crystal  space group  method  result  experiment
lithium monosilicide  P3m1, no. 156  r2SCAN+D3(BJ)  ΔEf -0.1 eV atom⁻¹  LiSi (I41/a): formation enthalpy -37 kJ/mol (at 298 K, from hydrogen sorption equilibria)
N₃NbTiW  P6̄, no. 174  HSE06  average DOS within approximately ±0.2 eV of the Fermi level 0.038 states/eV per atom  -